Relaxed structures from a DFT study of Cr on Si's site in ZrSiO4 (I41/amd)

They can include metastable forms and reference structures, such as a clean host or a free molecule. Learned potentials proposed many of the starting structures, and made any amorphous part.

A periodic cell (CrO168Si41Zr42, charge +1, atomic moments summing to 0.9 μB), relaxed in r2SCAN:
252
Lattice="-13.2452 0 5.988 -6.6226 -13.2452 0 3.3113 3.3113 14.9701" pbc="T T T"
O -4.537 -8.275 0.322
Si -3.31 -4.967 0.747
O -6.594 -12.853 1.141
O -6.66 -10.324 1.14
O -9.931 -12.805 1.83
O -3.315 -6.186 1.82
O -3.306 -3.747 1.82
Cr -6.625 -11.588 2.245
Zr -3.314 -1.659 2.247
Si -6.621 -4.938 2.252
O -7.84 -8.28 2.663
O -5.407 -8.282 2.661
O -1.215 -1.65 2.662
O -5.401 -1.646 2.674
O -12.059 -11.589 3.32
O -7.89 -11.553 3.347
O -7.841 -4.959 3.32
O -5.402 -4.957 3.319
Si -6.623 -8.283 3.74
Zr -9.933 -4.967 3.743
Zr -3.31 -4.966 3.744
Si -6.622 -1.653 3.745
Zr -10.023 -11.588 3.757
O -9.939 -9.502 4.168
O -9.932 -7.062 4.165
O -3.316 -7.062 4.163
O -9.931 -2.875 4.167
O -3.306 -2.87 4.164
O -3.312 -0.43 4.169
O -13.252 -9.509 4.815
O -6.614 -9.52 4.798
O -13.247 -7.073 4.814
O -6.623 -7.068 4.816
O -6.622 -2.874 4.816
O -6.626 -0.433 4.818
O -0.008 -0.414 4.8
Si -9.935 -8.279 5.24
Zr -13.245 -4.996 5.23
Zr -6.623 -4.965 5.24
Si -9.933 -1.656 5.24
Si -3.309 -1.654 5.24
Zr -13.273 -11.595 5.251
Zr -6.622 -11.59 5.306
O -17.807 -11.581 5.681
O -15.358 -11.59 5.667
O -11.169 -11.59 5.67
O -8.725 -11.589 5.662
O -11.156 -4.972 5.663
O -8.715 -4.97 5.662
O -4.531 -4.966 5.661
O -2.092 -4.964 5.66
O -15.342 -8.286 6.314
O -11.154 -8.281 6.312
O -8.71 -8.285 6.307
O -4.535 -8.284 6.308
O -11.156 -1.661 6.311
O -8.716 -1.652 6.315
O -4.53 -1.655 6.311
O -2.087 -1.65 6.309
Si -16.573 -11.589 6.742
Si -9.94 -11.589 6.74
Zr -13.246 -8.289 6.737
Zr -6.623 -8.268 6.739
Si -9.935 -4.97 6.735
Si -3.311 -4.965 6.734
Zr -13.242 -1.744 6.723
Zr -6.621 -1.661 6.738
O -13.246 -10.377 7.162
O -6.62 -10.374 7.167
O -13.247 -6.206 7.161
O -6.622 -6.187 7.159
O -13.244 -3.778 7.161
O -6.624 -3.75 7.159
O -6.623 0.433 7.163
O 0.005 0.441 7.167
O -16.568 -10.373 7.82
O -9.933 -10.369 7.809
O -9.933 -6.189 7.808
O -3.312 -6.185 7.805
O -9.938 -3.749 7.807
O -3.311 -3.745 7.807
O -9.942 0.438 7.817
O -3.311 0.436 7.808
Si -13.221 -11.595 8.233
Zr -16.553 -8.274 8.233
Zr -9.935 -8.277 8.234
Zr -3.311 -8.276 8.226
Si -13.245 -4.996 8.24
Si -6.623 -4.967 8.234
Zr -9.928 -1.662 8.234
Zr -3.31 -1.654 8.233
Si 0.007 1.656 8.249
O -14.466 -8.289 8.66
O -12.027 -8.286 8.658
O -7.841 -8.279 8.655
O -5.404 -8.279 8.655
O -12.028 -1.653 8.652
O -7.841 -1.654 8.66
O -5.402 -1.655 8.656
O -1.216 -1.653 8.655
O -18.605 -11.625 9.336
O -14.438 -11.592 9.31
O -12.009 -11.591 9.306
O -14.465 -4.977 9.307
O -12.025 -4.977 9.307
O -7.843 -4.967 9.305
O -5.403 -4.967 9.305
O -1.214 1.655 9.311
O 1.229 1.657 9.311
Zr -16.47 -11.591 9.747
Si -13.245 -8.284 9.732
Si -6.623 -8.278 9.73
Zr -9.932 -4.968 9.73
Zr -3.312 -4.96 9.726
Si -13.245 -1.651 9.729
Si -6.62 -1.654 9.732
Si 0.002 -1.655 9.73
Zr -3.301 1.658 9.731
O -3.315 -7.055 10.147
O -16.556 -9.503 10.157
O -9.931 -9.497 10.155
O -9.935 -7.058 10.153
O -9.937 -2.872 10.152
O -3.31 -2.87 10.154
O -9.927 -0.433 10.157
O -3.307 -0.432 10.152
O -13.243 -9.503 10.806
O -6.621 -9.498 10.804
O -13.246 -7.062 10.803
O -6.623 -7.059 10.804
O -13.244 -2.867 10.804
O -6.621 -2.873 10.804
O -6.619 -0.433 10.803
O 0.005 -0.435 10.803
Si -16.558 -8.279 11.226
Si -9.936 -8.276 11.226
Si -3.318 -8.277 11.208
Zr -13.244 -4.97 11.227
Zr -6.623 -4.965 11.226
Si -9.933 -1.656 11.228
Si -3.309 -1.65 11.225
Zr -6.594 1.655 11.24
Zr 0.008 1.654 11.234
O -4.532 -4.96 11.649
O -2.092 -4.96 11.649
O -17.763 -11.59 11.652
O -15.32 -11.59 11.657
O -11.153 -4.964 11.65
O -8.713 -4.966 11.65
O 2.097 1.65 11.653
O -4.517 1.662 11.655
O -2.081 1.663 11.654
O -15.338 -8.278 12.298
O -11.153 -8.276 12.301
O -8.715 -8.275 12.3
O -4.532 -8.278 12.292
O -8.714 -1.656 12.301
O -11.156 -1.648 12.296
O -4.528 -1.646 12.299
O -2.09 -1.647 12.299
Zr -13.245 -8.278 12.725
Zr -6.636 -8.278 12.72
Si -9.933 -4.964 12.722
Si -3.312 -4.956 12.719
Zr -13.244 -1.666 12.728
Zr -6.621 -1.656 12.725
Zr 0.002 -1.657 12.724
Si -9.923 1.655 12.729
Si -3.298 1.668 12.726
O -13.246 -6.185 13.146
O -13.245 -3.748 13.147
O -6.622 -3.748 13.147
O -13.236 -10.37 13.152
O -6.613 -10.367 13.153
O -6.616 -6.19 13.152
O -6.611 0.437 13.151
O 0.004 0.437 13.151
O -16.549 -10.37 13.797
O -9.924 -10.36 13.8
O -9.931 -6.183 13.796
O -3.312 -6.173 13.795
O -9.934 -3.745 13.795
O -3.31 -3.73 13.791
O -9.925 0.435 13.799
O -3.302 0.449 13.798
Zr -9.938 -8.271 14.221
Zr -3.319 -8.277 14.156
Si -13.246 -4.968 14.221
Si -6.623 -4.966 14.22
Zr -9.93 -1.658 14.222
Zr -3.309 -1.627 14.212
Si -6.615 1.656 14.225
Si 0.005 1.657 14.223
O -14.467 -8.279 14.643
O -12.027 -8.275 14.648
O -7.836 -8.277 14.645
O -12.024 -1.655 14.644
O -7.838 -1.656 14.645
O -5.397 -1.653 14.647
O -1.219 -1.652 14.645
O -5.386 -8.285 14.662
O -14.466 -4.966 15.292
O -12.026 -4.967 15.293
O -7.839 -4.968 15.296
O -5.4 -4.962 15.292
O -7.836 1.654 15.295
O -5.397 1.658 15.298
O -1.212 1.663 15.298
O 1.228 1.653 15.294
Si -13.25 -8.278 15.717
Si -6.622 -8.278 15.721
Zr -9.936 -4.964 15.716
Zr -3.313 -4.878 15.703
Si -6.619 -1.654 15.718
Zr -9.924 1.65 15.719
Zr -3.308 1.668 15.721
O -16.558 -9.501 16.137
O -9.943 -9.492 16.144
O -9.943 -7.055 16.143
O -9.932 -2.878 16.14
O -3.31 -2.844 16.143
O -9.931 -0.439 16.144
O -3.308 -0.416 16.144
O -13.252 -9.496 16.793
O -13.254 -7.059 16.792
O -6.625 -7.061 16.798
O -13.246 -2.874 16.791
O -6.616 -2.874 16.791
O -6.621 -0.436 16.793
Si -9.963 -8.273 17.21
Zr -13.246 -4.965 17.213
Zr -6.628 -4.961 17.215
Si -9.932 -1.66 17.214
Zr -6.617 1.655 17.217
O -11.157 -4.973 17.639
O -8.716 -4.976 17.641
O -8.709 1.65 17.641
O -4.53 1.662 17.644
O -15.349 -8.278 18.281
O -11.173 -8.277 18.29
O -11.151 -1.664 18.288
O -8.713 -1.666 18.288
Zr -13.252 -8.277 18.709
Si -9.938 -4.98 18.71
Si -9.929 1.646 18.711
O -13.256 -6.19 19.139
O -13.245 -3.748 19.137
O -6.631 2.88 19.143
O -9.93 0.419 19.781
O -9.933 2.864 19.786
Si -13.248 -4.968 20.208
O -12.022 -1.659 20.634

A periodic cell (CrO64Si15Zr16, charge +2), relaxed in HSE06 with forces of up to 0.19 eV/Å left:
96
Lattice="6.6226 -6.6226 5.988 6.6226 6.6226 5.988 -6.6226 -6.6226 5.988" pbc="T T T"
O -1.21 -1.655 2.655
O 1.211 -1.653 2.655
Si 0 -1.645 3.741
Zr 3.425 1.656 3.749
O 3.319 -2.873 4.164
O 3.316 -0.433 4.164
O 0.001 -2.853 4.826
O -0.001 -0.389 4.781
Zr 0.001 -4.968 5.24
Si 3.313 -1.655 5.24
O 2.102 1.655 5.639
O -4.579 -4.968 5.7
O -2.115 -4.967 5.654
O 2.115 -4.968 5.653
O 4.58 -4.966 5.699
O 4.541 1.655 5.666
O 4.535 -1.653 6.315
O 2.094 -1.648 6.315
Si -3.322 -4.968 6.738
Si 3.323 -4.967 6.738
Zr 0 -1.67 6.737
Zr 6.623 -1.543 6.731
Si 3.309 1.655 6.735
Zr 6.623 4.854 6.731
O 0 -6.182 7.149
O 0.001 -3.753 7.148
O 6.62 -6.219 7.213
O 6.626 -3.714 7.219
O 6.623 0.461 7.157
O 6.623 2.85 7.158
O -3.311 -6.178 7.825
O 3.313 -6.178 7.824
O -3.313 -3.757 7.825
O 3.313 -3.757 7.824
O 3.311 0.442 7.812
O 3.311 2.868 7.812
Zr -3.306 -8.284 8.233
Zr 3.307 -8.284 8.234
Si 0 -4.967 8.212
Cr 6.623 -4.968 8.234
Zr 3.307 -1.652 8.233
Si 6.623 1.655 8.256
O 5.413 -1.657 8.643
O 7.834 -1.656 8.643
O -1.212 -8.28 8.656
O 1.213 -8.28 8.656
O -1.212 -1.656 8.655
O 1.213 -1.656 8.655
O -1.195 -4.967 9.31
O 1.196 -4.968 9.31
O 5.37 -4.967 9.252
O 7.876 -4.973 9.252
O 5.408 1.655 9.319
O 7.837 1.654 9.32
Si 0 -8.282 9.733
Zr 3.199 -4.967 9.736
Si 0 -1.654 9.732
Si 6.623 -1.668 9.73
Zr 3.326 1.656 9.73
Zr 9.919 1.655 9.731
O 3.304 -9.496 10.152
O 3.308 -7.055 10.153
O 3.309 -2.879 10.152
O 9.937 -2.879 10.152
O 3.305 -0.438 10.152
O 9.942 -0.438 10.152
O 0 -9.489 10.83
O 0 -7.049 10.802
O 0 -2.885 10.802
O 6.624 -2.925 10.767
O 6.623 -0.46 10.815
O 0 -0.447 10.828
Zr 0 -11.591 11.115
Si 3.311 -8.277 11.228
Zr 0 -4.966 11.227
Si 3.311 -1.657 11.228
Si 9.935 -1.657 11.228
Zr 6.623 -4.969 11.341
O 4.521 -4.967 11.627
O 2.082 -4.968 11.653
O 2.088 -8.275 12.303
O 4.529 -8.272 12.304
O 2.088 -1.659 12.303
O 4.53 -1.664 12.304
O 8.716 -1.663 12.304
O 11.157 -1.66 12.303
Si 3.314 -4.967 12.723
Zr 6.623 -1.642 12.726
O 6.623 -6.179 13.148
O 6.623 -3.756 13.147
O 3.312 -6.18 13.8
O 3.312 -3.755 13.8
Zr 3.317 -8.273 14.222
Si 6.623 -4.967 14.222
O 5.411 -4.967 15.296
O 7.834 -4.967 15.296

A periodic cell (CrO64Si15Zr16, charge +1, net moment 1 μB), relaxed in HSE06 with forces of up to 0.19 eV/Å left:
96
Lattice="6.6226 -6.6226 5.988 6.6226 6.6226 5.988 -6.6226 -6.6226 5.988" pbc="T T T"
O -1.212 -1.65 2.658
O 1.214 -1.65 2.66
Si 0 -1.647 3.74
Zr 3.386 1.657 3.749
O 3.316 -2.87 4.162
O 3.319 -0.433 4.163
O 0.001 -2.861 4.818
O -0.006 -0.415 4.804
Zr 0.001 -4.965 5.238
Si 3.313 -1.652 5.237
O -4.547 -4.961 5.672
O -2.102 -4.964 5.656
O 2.103 -4.966 5.657
O 4.548 -4.97 5.672
O 2.104 1.658 5.659
O 4.539 1.658 5.665
O 2.096 -1.648 6.313
O 4.532 -1.648 6.313
Si -3.315 -4.965 6.735
Si 3.316 -4.966 6.735
Zr 0 -1.663 6.731
Zr 6.623 -1.584 6.727
Si 3.315 1.658 6.741
Zr 6.624 4.899 6.726
O 0.001 -6.181 7.149
O 6.644 -6.216 7.137
O 0.001 -3.75 7.149
O 6.603 -3.713 7.138
O 6.623 0.453 7.157
O 6.624 2.862 7.157
O -3.309 -6.179 7.815
O 3.315 -6.178 7.817
O -3.314 -3.752 7.817
O 3.312 -3.751 7.815
O 3.317 0.443 7.816
O 3.317 2.873 7.816
Zr -3.309 -8.277 8.233
Zr 3.312 -8.277 8.231
Si 0.001 -4.965 8.217
Cr 6.623 -4.965 8.234
Zr 3.311 -1.653 8.232
Si 6.623 1.657 8.246
O -1.214 -8.272 8.648
O 1.216 -8.271 8.649
O -1.214 -1.66 8.648
O 1.215 -1.659 8.648
O 5.41 -1.657 8.648
O 7.836 -1.658 8.646
O -1.203 -4.965 9.306
O 1.204 -4.965 9.307
O 7.879 -4.991 9.32
O 5.368 -4.942 9.321
O 5.409 1.658 9.315
O 7.838 1.657 9.315
Si 0.001 -8.274 9.723
Zr 3.239 -4.964 9.736
Si 0 -1.657 9.724
Si 6.624 -1.66 9.728
Zr 3.32 1.659 9.733
Zr 9.926 1.657 9.734
O 3.309 -9.49 10.149
O 9.938 -0.439 10.149
O 3.308 -7.055 10.152
O 3.305 -2.874 10.151
O 9.939 -2.876 10.152
O 3.308 -0.438 10.15
O 0.001 -9.484 10.805
O 0.001 -7.05 10.799
O 0.001 -2.881 10.799
O 6.629 -2.893 10.791
O 0 -0.446 10.805
O 6.623 -0.447 10.807
Zr 0 -11.588 11.169
Si 3.311 -8.274 11.226
Zr 0 -4.965 11.226
Si 3.311 -1.655 11.226
Si 9.936 -1.655 11.226
Zr 6.624 -4.965 11.287
O 4.52 -4.966 11.647
O 2.086 -4.965 11.653
O 2.091 -8.271 12.3
O 4.527 -8.272 12.303
O 2.093 -1.659 12.301
O 4.529 -1.66 12.301
O 8.72 -1.658 12.302
O 11.156 -1.658 12.3
Si 3.309 -4.966 12.729
Zr 6.625 -1.645 12.72
O 6.623 -6.177 13.145
O 6.624 -3.753 13.144
O 3.307 -6.18 13.804
O 3.307 -3.751 13.804
Zr 3.312 -8.276 14.22
Si 6.624 -4.965 14.221
O 5.41 -4.965 15.296
O 7.836 -4.965 15.297

A periodic cell (CrO64Si15Zr16, net moment 2 μB), relaxed in HSE06:
96
Lattice="6.6226 -6.6226 5.988 6.6226 6.6226 5.988 -6.6226 -6.6226 5.988" pbc="T T T"
O -1.215 -1.643 2.663
O 1.215 -1.642 2.664
Si 0 -1.653 3.741
Zr 3.336 1.655 3.767
O 3.312 -2.87 4.164
O 3.321 -0.44 4.166
O 0.001 -2.873 4.813
O 0 -0.443 4.826
Zr 0 -4.967 5.239
Si 3.313 -1.655 5.24
O -4.525 -4.968 5.654
O -2.094 -4.967 5.667
O 2.095 -4.968 5.666
O 4.525 -4.967 5.654
O 2.107 1.655 5.696
O 4.539 1.655 5.671
O 2.097 -1.656 6.315
O 4.529 -1.648 6.314
Si -3.315 -4.968 6.739
Si 3.315 -4.967 6.739
Zr 0 -1.661 6.729
Zr 6.624 -1.631 6.712
Zr 6.623 4.942 6.713
Si 3.325 1.655 6.755
O 6.622 -6.23 7.052
O 6.624 -3.705 7.053
O 0.001 -6.181 7.151
O 0.001 -3.753 7.151
O 6.623 0.444 7.161
O 6.623 2.867 7.161
O -3.324 -6.183 7.816
O 3.325 -6.182 7.816
O -3.325 -3.753 7.816
O 3.325 -3.753 7.816
O 3.329 0.438 7.827
O 3.329 2.873 7.827
Zr -3.315 -8.276 8.232
Zr 3.315 -8.276 8.235
Si 0 -4.967 8.227
Cr 6.623 -4.967 8.234
Zr 3.315 -1.659 8.234
Si 6.623 1.655 8.241
O -1.217 -8.261 8.641
O 1.218 -8.261 8.641
O -1.217 -1.674 8.641
O 1.218 -1.674 8.641
O 5.408 -1.67 8.652
O 7.838 -1.669 8.652
O -1.212 -4.967 9.307
O 1.212 -4.967 9.306
O 5.408 1.655 9.316
O 7.838 1.655 9.317
O 5.361 -4.967 9.415
O 7.885 -4.969 9.416
Si 0 -8.265 9.713
Si 0 -1.67 9.713
Si 6.623 -1.66 9.729
Zr 3.317 1.655 9.739
Zr 9.93 1.656 9.737
Zr 3.287 -4.967 9.757
O 3.312 -9.493 10.153
O 3.303 -7.062 10.154
O 3.303 -2.873 10.154
O 9.942 -2.873 10.154
O 3.312 -0.442 10.152
O 9.935 -0.442 10.153
O 0 -9.484 10.771
O 0 -7.051 10.796
O 0 -2.883 10.796
O 6.624 -2.87 10.813
O 0 -0.451 10.771
O 6.623 -0.439 10.801
Zr 0.001 -11.59 11.194
Si 3.311 -8.278 11.228
Zr 0.001 -4.967 11.228
Si 3.311 -1.657 11.228
Si 9.935 -1.657 11.228
Zr 6.623 -4.968 11.262
O 2.084 -4.968 11.66
O 4.517 -4.967 11.685
O 2.095 -8.27 12.301
O 4.526 -8.279 12.303
O 2.094 -1.664 12.301
O 4.526 -1.656 12.303
O 8.72 -1.656 12.304
O 11.151 -1.665 12.302
Si 3.298 -4.967 12.743
Zr 6.622 -1.652 12.717
O 6.623 -6.187 13.152
O 6.623 -3.748 13.152
O 3.294 -6.185 13.815
O 3.294 -3.749 13.815
Zr 3.308 -8.282 14.221
Si 6.623 -4.967 14.222
O 5.404 -4.967 15.292
O 7.842 -4.967 15.291

A periodic cell (CrO64Si15Zr16, charge -1, net moment 3 μB), relaxed in HSE06:
96
Lattice="6.6226 -6.6226 5.988 6.6226 6.6226 5.988 -6.6226 -6.6226 5.988" pbc="T T T"
O -1.214 -1.617 2.662
O 1.215 -1.617 2.663
Si 0 -1.645 3.737
Zr 3.285 1.655 3.794
O 3.307 -2.866 4.164
O 3.322 -0.441 4.17
O 0.001 -2.879 4.799
O 0 -0.464 4.85
Zr 0 -4.967 5.239
Si 3.312 -1.655 5.24
O -4.503 -4.968 5.629
O 4.503 -4.967 5.629
O -2.088 -4.967 5.681
O 2.089 -4.968 5.681
O 4.545 1.655 5.679
O 2.117 1.655 5.76
O 2.101 -1.661 6.316
O 4.527 -1.647 6.31
Si -3.322 -4.968 6.742
Si 3.322 -4.967 6.742
Zr 0 -1.664 6.722
Zr 6.624 -1.683 6.685
Zr 6.623 4.993 6.685
Si 3.351 1.655 6.779
O 6.623 -6.228 6.929
O 6.624 -3.707 6.929
O 0 -6.178 7.145
O 0 -3.757 7.145
O 6.623 0.436 7.167
O 6.623 2.875 7.167
O -3.35 -6.182 7.817
O 3.351 -6.182 7.817
O -3.351 -3.753 7.817
O 3.351 -3.753 7.817
O 3.359 0.433 7.844
O 3.359 2.878 7.844
Zr -3.321 -8.268 8.233
Zr 3.322 -8.269 8.234
Si 0 -4.967 8.233
Cr 6.623 -4.968 8.234
Zr 3.322 -1.666 8.234
Si 6.623 1.655 8.235
O -1.222 -8.232 8.623
O 1.223 -8.232 8.623
O -1.222 -1.704 8.623
O 1.223 -1.704 8.623
O 5.408 -1.696 8.651
O 7.838 -1.695 8.651
O -1.219 -4.967 9.301
O 1.22 -4.967 9.301
O 5.412 1.655 9.322
O 7.834 1.655 9.322
O 5.363 -4.967 9.538
O 7.883 -4.968 9.538
Si 0 -8.24 9.688
Si 0 -1.695 9.688
Si 6.623 -1.667 9.725
Zr 3.32 1.655 9.746
Zr 9.927 1.655 9.745
Zr 3.338 -4.967 9.784
O 3.317 -9.49 10.152
O 3.302 -7.063 10.158
O 3.302 -2.871 10.158
O 9.944 -2.871 10.158
O 3.317 -0.445 10.152
O 9.93 -0.445 10.152
O 0 -9.474 10.708
O 0 -0.461 10.708
O 0 -7.045 10.789
O 0 -2.89 10.789
O 6.623 -2.848 10.838
O 6.623 -0.434 10.787
Zr 0.001 -11.59 11.189
Si 3.311 -8.278 11.228
Zr 0.001 -4.968 11.228
Si 3.311 -1.657 11.228
Si 9.935 -1.657 11.228
Zr 6.623 -4.967 11.267
O 2.078 -4.967 11.667
O 4.507 -4.968 11.748
O 2.097 -8.269 12.298
O 4.522 -8.284 12.304
O 2.096 -1.666 12.298
O 4.523 -1.651 12.304
O 8.724 -1.651 12.304
O 11.149 -1.666 12.298
Zr 6.623 -1.648 12.71
Si 3.273 -4.967 12.768
O 6.623 -6.199 13.168
O 6.623 -3.736 13.168
O 3.264 -6.19 13.832
O 3.264 -3.745 13.832
Zr 3.301 -8.289 14.221
Si 6.623 -4.967 14.222
O 5.392 -4.967 15.276
O 7.854 -4.967 15.276

A periodic cell (CrO64Si15Zr16, charge -2, net moment 4 μB), relaxed in HSE06 with forces of up to 0.18 eV/Å left:
96
Lattice="6.6226 -6.6226 5.988 6.6226 6.6226 5.988 -6.6226 -6.6226 5.988" pbc="T T T"
O 1.201 -1.595 2.647
O -1.237 -1.637 2.69
Si -0.002 -1.641 3.734
Zr 3.253 1.674 3.813
O 3.293 -2.852 4.154
O 3.307 -0.436 4.176
O 0.008 -2.88 4.794
O 0.067 -0.473 4.857
Zr 0 -4.967 5.238
Si 3.316 -1.652 5.241
O -4.494 -5.033 5.622
O 4.494 -4.901 5.621
O -2.087 -4.975 5.687
O 2.088 -4.96 5.686
O 4.549 1.658 5.69
O 2.117 1.618 5.8
O 2.114 -1.675 6.326
O 4.534 -1.661 6.304
Si -3.326 -4.966 6.746
Si 3.327 -4.969 6.745
Zr 0.013 -1.662 6.717
Zr 6.643 -1.715 6.666
Zr 6.604 5.024 6.668
Si 3.362 1.642 6.794
O 6.403 -6.271 6.867
O 6.841 -3.664 6.868
O -0.003 -6.177 7.142
O 0.004 -3.758 7.142
O 6.632 0.436 7.169
O 6.614 2.875 7.169
O -3.372 -6.169 7.833
O 3.331 -6.205 7.79
O 3.372 -3.767 7.833
O -3.33 -3.73 7.79
O 3.384 0.418 7.856
O 3.355 2.866 7.858
Zr -3.337 -8.254 8.232
Zr 3.316 -8.275 8.236
Si 0 -4.967 8.236
Cr 6.623 -4.968 8.234
Zr 3.337 -1.681 8.233
Si 6.623 1.655 8.232
O -1.237 -8.206 8.613
O 1.212 -8.234 8.609
O -1.211 -1.701 8.61
O 1.237 -1.729 8.612
O 5.423 -1.717 8.635
O 7.86 -1.675 8.678
O -1.22 -4.959 9.299
O 1.22 -4.976 9.299
O 5.413 1.652 9.326
O 7.833 1.658 9.326
O 5.32 -5.187 9.6
O 7.926 -4.749 9.6
Si -0.012 -8.229 9.674
Si 0.013 -1.707 9.674
Si 6.625 -1.671 9.723
Zr 9.928 1.67 9.748
Zr 3.37 -4.987 9.803
Zr 3.318 1.642 9.75
O 3.267 -7.085 10.147
O 9.978 -2.849 10.146
O 3.331 -0.46 10.142
O 3.301 -9.509 10.172
O 3.317 -2.877 10.163
O 9.946 -0.426 10.172
O -0.036 -9.474 10.667
O 0.037 -0.461 10.667
O 0.003 -7.041 10.778
O -0.003 -2.893 10.778
O 6.558 -2.84 10.846
O 6.616 -0.432 10.782
Zr 0.001 -11.59 11.205
Si 3.315 -8.281 11.228
Zr 0.001 -4.967 11.228
Si 3.308 -1.66 11.228
Si 9.931 -1.653 11.228
Zr 6.622 -4.968 11.252
O 2.074 -4.97 11.678
O 4.507 -4.93 11.789
O 4.542 -8.267 12.284
O 2.118 -8.235 12.309
O 2.09 -1.651 12.291
O 8.705 -1.667 12.284
O 11.127 -1.7 12.31
O 4.509 -1.637 12.313
Zr 6.609 -1.65 12.706
Si 3.262 -4.955 12.782
O 6.625 -6.204 13.173
O 6.622 -3.731 13.173
O 3.267 -6.179 13.846
O 3.239 -3.73 13.844
Zr 3.308 -8.282 14.22
Si 6.623 -4.967 14.222
O 5.387 -4.966 15.271
O 7.859 -4.969 15.271

A periodic cell (CrO64Si15Zr16, charge +2), relaxed in DD-RSH-CAM with forces of up to 0.40 eV/Å left:
96
Lattice="6.6226 -6.6226 5.988 6.6226 6.6226 5.988 -6.6226 -6.6226 5.988" pbc="T T T"
O -1.203 -1.658 2.657
O 1.203 -1.656 2.656
Si 0 -1.644 3.742
Zr 3.429 1.655 3.747
O 3.319 -2.865 4.163
O 3.319 -0.439 4.165
O 0 -2.845 4.827
O -0.001 -0.396 4.783
Zr 0.002 -4.968 5.241
Si 3.314 -1.654 5.239
O 2.109 1.655 5.641
O -4.571 -4.968 5.698
O -2.123 -4.967 5.652
O 2.123 -4.968 5.653
O 4.573 -4.967 5.698
O 4.534 1.655 5.665
O 2.103 -1.648 6.315
O 4.528 -1.649 6.315
Si -3.323 -4.967 6.737
Si 3.324 -4.968 6.737
Zr 0.001 -1.673 6.736
Zr 6.622 -1.54 6.733
Si 3.309 1.655 6.736
Zr 6.622 4.851 6.733
O 0 -6.174 7.149
O 0 -3.761 7.148
O 6.621 -6.209 7.224
O 6.625 -3.724 7.229
O 6.623 0.467 7.157
O 6.623 2.844 7.158
O -3.309 -6.17 7.823
O 3.311 -6.171 7.823
O -3.311 -3.765 7.823
O 3.31 -3.764 7.823
O 3.311 0.45 7.813
O 3.311 2.86 7.813
Zr -3.307 -8.283 8.235
Zr 3.307 -8.283 8.232
Si 0 -4.967 8.212
Cr 6.623 -4.968 8.234
Zr 3.307 -1.652 8.232
Si 6.623 1.655 8.256
O 5.42 -1.655 8.644
O 7.826 -1.654 8.644
O -1.205 -8.28 8.655
O 1.205 -8.28 8.656
O -1.204 -1.656 8.654
O 1.205 -1.656 8.655
O 5.381 -4.967 9.241
O 7.866 -4.972 9.241
O -1.188 -4.967 9.309
O 1.189 -4.967 9.31
O 5.417 1.655 9.32
O 7.829 1.655 9.319
Si 0 -8.281 9.733
Zr 3.195 -4.967 9.733
Si 0 -1.655 9.732
Si 6.623 -1.668 9.73
Zr 3.329 1.655 9.731
Zr 9.916 1.655 9.733
O 3.304 -9.487 10.152
O 3.305 -7.063 10.153
O 3.305 -2.873 10.152
O 9.941 -2.873 10.153
O 3.305 -0.447 10.152
O 9.942 -0.447 10.152
O 0.001 -9.482 10.828
O 0 -7.057 10.803
O 0.001 -2.878 10.803
O 6.623 -2.917 10.769
O 0.001 -0.454 10.826
O 6.622 -0.469 10.816
Zr 0 -11.591 11.11
Si 3.309 -8.276 11.228
Zr -0.001 -4.967 11.227
Si 3.31 -1.658 11.228
Si 9.937 -1.658 11.228
Zr 6.623 -4.968 11.345
O 4.514 -4.967 11.628
O 2.089 -4.968 11.652
O 2.095 -8.271 12.304
O 4.521 -8.272 12.304
O 2.096 -1.662 12.304
O 4.521 -1.664 12.304
O 8.725 -1.664 12.303
O 11.151 -1.663 12.303
Si 3.314 -4.968 12.723
Zr 6.624 -1.638 12.725
O 6.623 -6.17 13.148
O 6.623 -3.765 13.147
O 3.312 -6.172 13.801
O 3.312 -3.763 13.801
Zr 3.317 -8.274 14.223
Si 6.623 -4.967 14.222
O 5.42 -4.967 15.296
O 7.826 -4.967 15.297
